{"compound": "1T-LiTiS2", "space_group": "P-3m1", "method": "GGA-PBEsol", "density of states within about 0.2 eV of the Fermi level [states/eV per atom]": 0.483, "mean Fermi velocity [10⁵ m/s]": 3.940, "Drude plasma energy (mean over directions) [eV]": 3.900, "Drude plasma energy (in the basal plane) [eV]": 4.570, "Drude plasma energy (along c) [eV]": 1.964, "resistivity times mean free path, ρλ (mean over directions) [10⁻¹⁶ Ω m²]": 14.18}
{"compound": "WSiC2", "space_group": "P63mc, #186", "method": "GGA-PBE", "density of states within about 0.2 eV of the Fermi level [states/eV per atom]": 0.350}
{"compound": "body-centered cubic rubidium", "method": "GGA-PBEsol", "density of states within about 0.2 eV of the Fermi level [states/eV per atom]": 0.887, "mean Fermi velocity [10⁵ m/s]": 7.350, "Drude plasma energy (mean over directions) [eV]": 3.801, "resistivity times mean free path, ρλ (mean over directions) [10⁻¹⁶ Ω m²]": 24.87, "experimental value": "plasma energy = 3.65 eV (from optical plasma edge, core polarisation neglected)"}
{"compound": "Al2CuPt", "space_group": "P-6m2, #187", "method": "vdW-DF-C09", "density of states within about 0.2 eV of the Fermi level [states/eV per atom]": 0.342}
{"compound": "rocksalt hafnium nitride", "system": "at 5 GPa", "method": "GGA-PBE", "density of states within about 0.2 eV of the Fermi level [states/eV per atom]": 0.292, "mean Fermi velocity [10⁵ m/s]": 11.36}
{"compound": "InZr2N MAX phase", "method": "TPSS", "density of states within about 0.2 eV of the Fermi level [states/eV per atom]": 0.413}
{"compound": "WC-type zirconium monotelluride", "method": "GGA-PBE", "remark": "doubtful", "density of states within about 0.2 eV of the Fermi level [states/eV per atom]": 0.162}
{"compound": "NaCl-type lanthanum monosulfide", "method": "PBE+D3(BJ)", "density of states within about 0.2 eV of the Fermi level [states/eV per atom]": 0.555, "mean Fermi velocity [10⁵ m/s]": 7.144}
{"compound": "bcc molybdenum", "method": "GGA-PBEsol", "density of states within about 0.2 eV of the Fermi level [states/eV per atom]": 0.613, "mean Fermi velocity [10⁵ m/s]": 8.071, "Drude plasma energy (mean over directions) [eV]": 8.853, "resistivity times mean free path, ρλ (mean over directions) [10⁻¹⁶ Ω m²]": 5.845, "experimental value": "plasma energy = 5.78 eV (from infrared Drude fit, optical); Mo (Im-3m): product of resistivity and mean free path = 6.2 10⁻¹⁶ Ω m² (film, 295 K, by Fuchs' model, Fuchs-Sondheimer fit of resistivity against thickness)"}
{"compound": "Ge2SiC", "space_group": "P-4m2", "system": "+3% biaxial strain in the (001) plane", "method": "GGA-PBE", "density of states within about 0.2 eV of the Fermi level [states/eV per atom]": 0.062, "energy relative to the unstrained cell [meV/atom]": 17.11, "mean in-plane stress, positive in tension [GPa]": 5.232}
{"compound": "Al3CuCo", "space_group": "P3m1, #156", "method": "r²SCAN", "density of states within about 0.2 eV of the Fermi level [states/eV per atom]": 0.248, "shear modulus (Hill average) [GPa]": 93.54, "Young's modulus (Hill average) [GPa]": 228.3, "elastic constant C11 [GPa]": 255.5, "elastic constant C12 [GPa]": 81.80, "elastic constant C13 [GPa]": 62.37}
{"compound": "fcc copper", "system": "at 1.5 GPa", "method": "SCAN", "density of states within about 0.2 eV of the Fermi level [states/eV per atom]": 0.284, "mean Fermi velocity [10⁵ m/s]": 11.45}
{"compound": "Os (osmium)", "space_group": "P63/mmc, #194", "method": "GGA-PBE", "density of states within about 0.2 eV of the Fermi level [states/eV per atom]": 0.582, "mean Fermi velocity [10⁵ m/s]": 7.836}
{"compound": "CuAl2-type In2Cu", "method": "PW91", "density of states within about 0.2 eV of the Fermi level [states/eV per atom]": 0.363}
{"compound": "CuGeP2", "space_group": "I-42d, #122", "method": "revTPSS", "density of states within about 0.2 eV of the Fermi level [states/eV per atom]": 0.482}
{"compound": "HgS", "space_group": "P3121", "method": "GGA-PBE", "density of states within about 0.2 eV of the Fermi level [states/eV per atom]": 0.311}
{"compound": "HfRhCoAl", "space_group": "P4mm", "method": "GGA-PBE", "density of states within about 0.2 eV of the Fermi level [states/eV per atom]": 0.563, "mean Fermi velocity [10⁵ m/s]": 3.439}
{"compound": "WSi", "space_group": "Pm-3m, #221", "method": "r²SCAN", "density of states within about 0.2 eV of the Fermi level [states/eV per atom]": 1.044, "Drude plasma energy (mean over directions) [eV]": 8.144, "resistivity times mean free path, ρλ (mean over directions) [10⁻¹⁶ Ω m²]": 4.550}
{"compound": "PtRe", "space_group": "Pmma, #51", "method": "WC", "density of states within about 0.2 eV of the Fermi level [states/eV per atom]": 0.878, "mean Fermi velocity [10⁵ m/s]": 3.690}
{"compound": "Mg3In2", "space_group": "R-3m", "method": "GGA-PBE", "density of states within about 0.2 eV of the Fermi level [states/eV per atom]": 0.469}
{"compound": "NbWHfC3", "space_group": "P3m1, #156", "method": "r²SCAN", "density of states within about 0.2 eV of the Fermi level [states/eV per atom]": 0.338}
{"compound": "CuS", "space_group": "P63/mmc", "method": "DFT-LDA", "density of states within about 0.2 eV of the Fermi level [states/eV per atom]": 0.667, "mean Fermi velocity [10⁵ m/s]": 4.934}
{"compound": "FeSb (iron monoantimonide)", "space_group": "P63/mmc, #194", "method": "GGA-PBEsol", "remark": "not the ground state", "density of states within about 0.2 eV of the Fermi level [states/eV per atom]": 0.873, "mean Fermi velocity [10⁵ m/s]": 3.245, "spin polarisation near the Fermi level [%]": -36.24, "largest spin moment on one atom [μB]": 1.201}
{"compound": "InAg2Au", "space_group": "P-6m2, #187", "method": "GGA-PBEsol", "remark": "doubtful", "density of states within about 0.2 eV of the Fermi level [states/eV per atom]": 0.309, "mean Fermi velocity [10⁵ m/s]": 8.687}